Computed values

## BiSbSeTe$_{2}$, Mg$_{\mathrm{Bi}}$ in a sheet, site fraction 1/4
PBE+D3 results
remark: doubtful
work function: 5.18 eV

## rock salt rubidium hydride in Fm-3m
PBE results
calculated smallest direct gap: 2.883 eV
expt.: optical gap 4.91 eV (at an unstated temperature, by optical transmission)

## B1 scandium phosphide, neutral V$_{\mathrm{P}}$, P-rich case, periodic cell with 32 atoms
SevenNet-l3i5 (machine-learned potential) results
defect formation energy: 3.01 eV

## spinel MgRh$_{2}$O$_{4}$ in Fd-3m
PBEsol results
energy of formation: -1.26 eV/atom

## ZrSn$_{2}$GeO$_{8}$ in I-4
PBE results
hole mass (harmonic mean over directions): 3.156 m_e
highest zone-centre vibration of the computed cell: 703.5 cm⁻¹

## cubic indium(III) nitride
PBEsol results
remark: doubtful
shear modulus (Hill average): 49.03 GPa
Young's modulus (Hill average): 131.2 GPa
elastic constant C11: 168.9 GPa
elastic constant C12: 118.0 GPa
elastic constant C44: 75.86 GPa
Poisson's ratio (Hill average): 0.338

## indium(III) antimonide, neutral V$_{\mathrm{In}}$, 32-atom supercell
r²SCAN results
mean outward shift of the defect site's first shell of neighbours: -0.393 Å
largest shift of a host atom: 0.393 Å

## LaSbRu$_{2}$O$_{6}$ in R3
PBE results
lattice constant a: 5.730 Å
lattice constant c: 13.15 Å